Simulation summary

Calculations on LuSc5Au6Sb8 in I-4 (temperature: 600, bands: hse06, carriers: holes, doping: 19) with strained cells' levels (r²SCAN, without spin-orbit coupling) yield a holes' deformation potential of 0.6 eV.
With hybrid DFT (HSE06), we obtain for DyCu4In3O8 in R-3m (temperature: 300, grain: 50) a mean lattice thermal conductivity with one isotope of each element at 300 K by the Boltzmann equation in HSE06 of 16.07 W/(m K), a share of the heat-carrying phonons' scattering that is by four-phonon collisions at 300 K by the Boltzmann equation in HSE06 of 8.0 %, a free path beyond which half of the heat is carried at 300 K by the Boltzmann equation in HSE06 of 115.8 nm and a share of the lattice thermal conductivity in HSE06 at 300 K that is left in grains of 50 nm of 39 %.
Calculations on Ca2PtSi in Cmcm with hybrid DFT (HSE06) yield a calculated band gap of 0.00 eV.
Calculations on LiNiCr(PO4)2 in Pmma with r²SCAN+U yield a volume of 10.0 Å³ per atom.
Calculations on Sn2GeOsS4 in P1 with DFT (r2SCAN) yield a volume of 21.6 Å³ per atom.
With the Bethe-Salpeter equation for an X-ray absorption spectrum (on r²SCAN's bands), we obtain for LiBe3NOF8 in R3 (element: N) a cross-section at the first peak of the N K edge by the Bethe-Salpeter equation of 15.51 Mb.
Calculations on a (010)-oriented surface of In16O17 in Amm2 with DFT (r2SCAN) (remark: perhaps lowered by a distortion) yield a surface energy of 0.84 J/m².
Calculations on the (211) surface of OF2 in Aea2 with r²SCAN+rVV10 yield a surface energy of 0.09 J/m².
Calculations on HfOs2Ir2Ga3 in R3m with DFT (PBEsol) yield a shear modulus of 100 GPa and a Young's modulus of 266 GPa.
Calculations on InAl2F7 in Pmc21 with hybrid DFT (HSE06) yield a calculated band gap of 2.11 eV.
Calculations on mitrofanovite Pt3Te4 in R-3m with the bands' velocities (r²SCAN, with PBEsol's spin-orbit correction) yield a plasma energy in r2SCAN of 3.77 eV.
With DFT-LDA, we obtain for KNi2Ir3S8 in C2/m a volume of 16.9 Å³ per atom.
With r²SCAN+rVV10, we obtain for SrHfSe3 (strontium hafnium selenide) in P63/mmc a formation energy of -1.71 eV per atom.
Calculations on CaSnTe2 in C2/c (gap: HSE06, wavelength: 1064, thickness: 500) with r²SCAN with spin-orbit coupling, by independent particles and with the shift to HSE06's gap, at 1064 nm yield a refractive index at 1064 nm, if that lies below the direct gap with spin-orbit coupling of 3.99 and a birefringence at 1064 nm, if that lies below the direct gap with spin-orbit coupling of 0.084.
Calculations on Nb17V6Tc8O16 in P4mm with DFT (r2SCAN) yield a volume of 12.9 Å³ per atom.
Calculations on TlInSeS in R3m with HSE06+D3 yield a calculated least direct gap of 1.52 eV and a density of 7.33 g/cm³.
Calculations on Ti3CrC4 in P63/mmc with DFT (r2SCAN) yield a density of 5.26 g/cm³, a cohesive energy of 6.72 eV/atom and a states at Fermi level of 0.079 per eV per atom.
Calculations on garnet-type calcium scandium germanate with DFT (r2SCAN) yield an electrons' distance to the next band at their edge of 1.20 eV, a holes' least distance to the next band, among the states near their edge of 0.00 eV, a hole mass in the lightest direction of 3.68 mₑ, a hole mass in the heaviest direction of 3.68 mₑ, a distance from the holes' edge to the other spin's of 0.00 eV and a holes' distance to the next band at their edge of 0.00 eV.
Calculations on Sc15Os5C19 in P-1 with r²SCAN+rVV10 yield a shear modulus of 124 GPa and a Young's modulus of 309 GPa.
Calculations on Be4O3(SeO4) in P1 with Boltzmann equation in r²SCAN yield a share of the lattice thermal conductivity that is tunnelling between modes at 300 K by the Boltzmann equation in r2SCAN of 7.62 %, a mean width of the phonons, as a share of their frequency, at 300 K by the Boltzmann equation in r2SCAN of 2.32 % and a mean lattice thermal conductivity in r2SCAN at 300 K of 6.2 W/(m K).
Calculations on Ca13Zr2Ir2 in I4/mmm with DFT (r2SCAN) yield a density of 2.88 g/cm³, an energy above competing phases of 11 meV/atom, a cohesive energy of 3.32 eV/atom and a states at Fermi level of 0.66 per eV per atom.
With PBE0, of the electrons alone, at long wavelengths, we obtain for CaSi4(CN2)3N4 in P2 a refractive index of 1.787 and a birefringence of 0.398.
Calculations on Ga2GeAs2 in R3m with DFT (r2SCAN) yield a bulk modulus of 71 GPa.
Calculations on YSbO4 in C2/c with DFT (r2SCAN) yield a formation energy of -2.59 eV per atom.
With strained cells' levels (r²SCAN, without spin-orbit coupling), we obtain for InGa18AlN20 in Pmm2 (temperature: 300, bands: hse06, carriers: holes, doping: 19) a holes' deformation potential of 2.8 eV.
Calculations on Li2Mg7H8Te4 in I-4 with DFT (r2SCAN) yield a density of 2.79 g/cm³, an energy above competing phases of 109 meV/atom and a cohesive energy of 2.56 eV/atom.
Calculations on LaNiO3 in R-3c with DFT (r2SCAN) yield a redness a* less yellowness b* of -10.
With r²SCAN+U, with HSE06's ε∞, we obtain for TbFeO3 (terbium orthoferrite) in R3c a static dielectric constant of 20.6. Measurements on TbFeO3 (orthorhombic perovskite, Pnma) find a static permittivity of 20.5 (single crystal, along a, 300 K, infrared reflectivity fit).
Calculations on AgBiP2Se6 in P312 with r²SCAN, static, by perturbation theory yield a powder-averaged static d of 61.79 pm/V and a largest static d for like polarisations of 89.54 pm/V.
With DFT (r2SCAN), we obtain for ScIr2O6 in P-31m a calculated band gap of 0.00 eV.
Calculations on ordered CdSb0.5As1.5 in C2 with Meep, on r²SCAN+rVV10 with the gap of HSE06 yield a wire-grid extinction ratio at 365 nm of 44.5 dB and a wire-grid transmittance at 365 nm of 62 %.
With hybrid DFT (HSE06), we obtain for Sn in I-43m a calculated least direct gap of 1.25 eV and a density of 5.12 g/cm³. When Sn (α, Fd-3m) is measured, the band gap is 0.0 eV (0 K). When Sn (β (white, body-centred tetragonal), I41/amd) is measured, the density is 7.29 g/cm³.